Computed values

Q: What does rev-vdW-DF2 give for Li substituting for Al (site 1 of 2) in D022 TaAl3 (I4/mmm) (1 in 27)?
A: The density of states within about 0.4 eV of the Fermi level is 0.246 states/eV per atom.

Task: estimate the r2SCAN+SOC result for a substitutional aluminum impurity at the gallium site (AlGa) in Ir₇Ga (Fm-3m) (1 in 4).
Answer: density of states within about 0.4 eV of the Fermi level 0.806 states/eV per atom

Q: What does revTPSS give for Sn substituting for W in WRh3 (P63/mmc) (25% Sn)?
A: The density of states within about 0.4 eV of the Fermi level is 0.747 states/eV per atom.

Task: estimate the TM result for Sb substituting for Ga in rock-salt GaTe (Fm-3m) (1 in 16).
Answer: density of states within about 0.4 eV of the Fermi level 0.407 states/eV per atom

Task: estimate the r²SCAN result for a neutral nickel vacancy defect (VNi) in filled beta-Mn-type Mo₃Ni₂N (24-atom cell) (remark: doubtful: the average over energy may be far from the value at the Fermi level itself, and can even change the other way).
Answer: density of states within about 0.4 eV of the Fermi level 0.637 states/eV per atom

Task: estimate the r²SCAN result for Co₂B (I4/mcm).
Answer: density of states within about 0.4 eV of the Fermi level 0.680 states/eV per atom, spin polarisation near the Fermi level -60.96 % and largest spin moment on one atom 1.408 μB
When it is measured, the ordered moment is 0.8 μB (tetragonal CuAl2-type, for Co).

Q: What does GGA-PBEsol give for Ga substituting for Si (site 2 of 2) in LaThPt4Si4 (C2/m) (1 in 12)?
A: The density of states within about 0.4 eV of the Fermi level is 0.552 states/eV per atom.

Q: What does HSE give for a substitutional indium impurity at the niobium site (InNb) (site 1 of 2) in Nb₂W₃Si₃C₈ (P3m1) (25% In)?
A: The density of states within about 0.4 eV of the Fermi level is 0.307 states/eV per atom.

Task: estimate the r2SCAN+SOC result for a neutral antimony vacancy defect (VSb) in AuNiSb (F-43m) (24-atom cell).
Answer: density of states within about 0.4 eV of the Fermi level 0.597 states/eV per atom

Q: What does r²SCAN give for Ag₅ZnSb (P4/mmm)?
A: The density of states within about 0.4 eV of the Fermi level is 0.354 states/eV per atom, the shear modulus (Hill average) is 18.27 GPa, the Young's modulus (Hill average) is 51.01 GPa, the elastic constant C11 is 89.70 GPa, the elastic constant C12 is 70.32 GPa and the elastic constant C13 is 82.91 GPa.

Q: What does OFR2 give for Ag₃SbTe₄ (C2/m)?
A: The density of states within about 0.4 eV of the Fermi level is 0.437 states/eV per atom.

Q: What does HSE give for a substitutional tin impurity at the silicon site (SnSi) in Ta₅B₂Si (Fmmm) (1 in 4)?
A: The density of states within about 0.4 eV of the Fermi level is 0.249 states/eV per atom.

Task: estimate the optB86b-vdW result for IrSn (P-3m1).
Answer: density of states within about 0.4 eV of the Fermi level 0.429 states/eV per atom

Q: What does AM05 give for PdPt3Si4 (Pm)?
A: The density of states within about 0.4 eV of the Fermi level is 0.261 states/eV per atom.

Task: estimate the vdW-DF2 result for Sc₄NS (C2/m).
Answer: density of states within about 0.4 eV of the Fermi level 0.719 states/eV per atom

Task: estimate the BLYP result for Pd6BiO8 (Fm-3m).
Answer: density of states within about 0.4 eV of the Fermi level 0.225 states/eV per atom